tetragonal BaCoPtP2 in I-4m2, on the lattice of BaCoNiP2 by DFT-r2SCAN (remark: without LO-TO splitting) => highest optical phonon frequency at Γ 393 cm^-1
monoclinic Mg2HfS3O in Cm by HSE12s (remark: without LO-TO splitting) => highest optical phonon frequency at Γ 557 cm^-1
tetragonal GaAsS4 in I-4 by DFT (LDA) (remark: doubtful: it relaxed to a cell whose proportions differ from the given one's by over 8%) => θ_D^el 269.0 K
Cr3Si-type Nb3Sb, at 8 GPa by DFT (LDA) => V/N 17.0 Å3/atom [measured: Nb3Sb (Pm-3n) at ambient pressure: volume = 18.24 Å³/atom (diffraction)]
tetragonal Sn2PbSi5 in P-42m by DFT (LDA) => E_form 0.24 eV/atom
trigonal In2GaPAs2 in P3m1 by DFT-r2SCAN => harmonic mean of the directional hole effective masses 0.077 m₀
CdSiP2 in I-42d, at 2 GPa by DFT-r2SCAN => a-axis lattice constant 5.654 Å, unit-cell parameter c 10.38 Å, calculated density 4.053 g/cm3, ⟨d_NN⟩ 2.315 Å, shortest Si–neighbor distance in the first coordination shell 2.237 Å, longest Si bond length in the first coordination shell 2.237 Å [measured: CdSiP2 (chalcopyrite, I-42d) at ambient pressure: a = 5.678, c = 10.431 Å (298 K), density = 4 g/cm³]
monoclinic NaAgTl2S2Se2 in C2 by r2SCAN0 => computed energy gap 1.71 eV
Au4AgSn3 in Pmm2 by DFT-HSE06 => DOS within ~0.2 eV of E_F 0.338 states/eV per atom
monoclinic Y6AlGaSe4 in C2/m, +1% biaxial strain in the (001) plane by PET-OMAD-S (machine-learned potential) => V/N 24.2 Å3/atom
HfZrMoCu in P4mm by DFT-PBEsol => elastic stiffness coefficient c13 100.6 GPa, elastic stiffness coefficient c33 189.8 GPa, elastic stiffness coefficient c44 49.75 GPa, Drude ħω_p (rms average over x, y and z) 4.894 eV, unscreened plasma energy in the basal plane 4.974 eV, Drude plasma energy ħω_p along the c axis 4.728 eV
monoclinic LuSbO2 in C2/m by DFT-HSE06 => V/N 16.8 Å3/atom
triclinic MnCr2Te4 in P-1 by DFT-PBEsol => V/N 22.8 Å3/atom
tetragonal IrGe2 in I4/mcm by WC => DOS within ~0.2 eV of E_F 0.356 states/eV per atom
TiSn3S6Te2 in P3m1, -4.5% uniaxial strain along [11-20] by r2SCAN+D3(BJ) => a-axis lattice constant 3.688 Å, unit-cell parameter c 24.89 Å, calculated density 4.973 g/cm3, ⟨d_NN⟩ 2.567 Å, shortest Te–neighbor distance in the first coordination shell 2.788 Å, longest Te bond length in the first coordination shell 2.891 Å
orthorhombic Sc3InN4 in Cmmm by DFT-PBEsol => lowest optical-branch frequency at the BZ center (negative for an imaginary mode) 136.1 cm^-1, κ_l,avg (300 K) 14.65 W/(m·K), isotropic average of the lattice thermal conductivity tensor at 300 K in the absence of isotopic disorder 14.66 W/(m·K)
TlLiCa3O4 in Cm by DFT-PBEsol => electron effective mass m* 0.83 m₀
BaSrAg4Ge2Si2 in Amm2, +3% biaxial strain in the (001) plane by DFT-HSE06 => V/N 22.5 Å3/atom
orthorhombic BaCaBeSb2 in Cmc21, +0.8% biaxial strain in the (100) plane by PET-OMat-S (machine-learned potential) => energy difference ΔE with respect to the unstrained lattice 0.715 meV atom⁻¹, mean biaxial stress (tension positive) 0.490 GPa
orthorhombic In3AlP3As in Amm2, +2.4% biaxial strain in the (010) plane, other dimensions held by DFT-r2SCAN (remark: without LO-TO splitting) => highest optical phonon frequency at Γ 377 cm^-1
rhombohedral CsRbPdH2 in R3m by DFT-r2SCAN => V/N 30.9 Å3/atom
trigonal Cu2Al7 in P-31m by DFT-HSE06 (remark: doubtful) => DOS within ~0.2 eV of E_F 0.263 states/eV per atom
tetragonal Mg2CdHgTe4 in I-4 by SevenNet-0 (machine-learned potential) => lowest optical-branch frequency at the BZ center (negative for an imaginary mode) 34.91 cm^-1
tetragonal ScNiC2 in P4/nmm by DFT-PBEsol => DOS within ~0.2 eV of E_F 0.424 states/eV per atom
tetragonal CuInGa4Se8 in P-42m by DFT-HSE06 => computed energy gap 1.36 eV
tetragonal TiAuIn2 in P4/mmm by DFT-PBEsol => lowest optical-branch frequency at the BZ center (negative for an imaginary mode) 59.36 cm^-1
c-boron nitride, +1% uniaxial strain along [001] by DFT-r2SCAN (remark: without LO-TO splitting) => highest optical phonon frequency at Γ 1038 cm^-1 [measured: unstrained BN (zinc blende (cubic), F-43m): highest zone-centre phonon = 1056 cm⁻¹ (Raman scattering)]
cubic ZrPtPdZn in F-43m by HSE03 => incompressibility 164 GPa
Zr2Al in I4/mcm, +4.5% uniaxial strain along [100], other dimensions held by rSCAN => computed energy gap 0.00 eV [measured: unstrained Zr2Al (phase not stated): band gap = 0 eV (metallic, no gap)]
tetragonal Cs2KRbTe2 in P-4m2 by DFT-HSE06 => computed energy gap 2.56 eV
monoclinic MgZn3SeSTe2 in Pm by MACE-MPA-0 (machine-learned potential) => polycrystalline shear modulus in the Voigt-Reuss-Hill approximation 19.98 GPa, Young's modulus (Voigt–Reuss–Hill average) 52.43 GPa, Poisson's ratio (Voigt–Reuss–Hill average) 0.312, isotropic aggregate V_P 4.009 km/s, polycrystalline shear wave velocity 2.095 km/s, θ_D^el 233.3 K
tetragonal MgCuP in P4/nmm by DFT (LDA) => E_form -0.47 eV/atom